DFT results

Within DFT-PBEsol, rhombohedral In2Ga3N3As2 in R3m, #160 is found to have a volume of 17.2 Å³/atom. LuTi2AlGa3 in Fmm2 was studied in DFT-r2SCAN, where its volume equals 17.3 Å³/atom. Within MS-B86bl, L12 AuCu3 in Pm-3m, #221 is found to have a volume of 12.9 Å³/atom. Measurements on it find a volume of 13.08 Å³/atom (diffraction). Within PET-OMat-S (machine-learned potential), rhombohedral LiInSeTe in R3m, #160 is found to have a volume of 30.9 Å³/atom. Within DFT (LDA), hexagonal ScInTe2 in P63/mmc, #194 is found to have a volume of 28.4 Å³/atom. Within DFT (LDA), tetragonal Cs2PoBrCl5 in I4mm, #107 (+1% biaxial strain in the (100) plane) is found to have a volume of 30.7 Å³/atom. Within r2SCAN+rVV10, orthorhombic BaCdCu2O4 in Cmmm, #65 is found to have a volume of 15.6 Å³/atom. tetragonal Mg2Pb2SeTe3 in P-4m2, #115 was studied in PET-OMat-S (machine-learned potential), where its volume equals 39.3 Å³/atom. Within PET-OMat-S (machine-learned potential), hexagonal chromium dinitride in P63/mmc, #194 is found to have a volume of 7.9 Å³/atom. Within r2SCAN+rVV10, Cs2MgPbSe4 in I-42m is found to have a volume of 32.9 Å³/atom. tetragonal V2Mn in I4/mmm, #139 (-0.5% biaxial strain in the (110) plane) was studied in PET-OMat-S (machine-learned potential), where its volume equals 12.3 Å³/atom. Ga4PAsSb2 in Pmm2 was studied in DFT (LDA), where its volume equals 24.2 Å³/atom.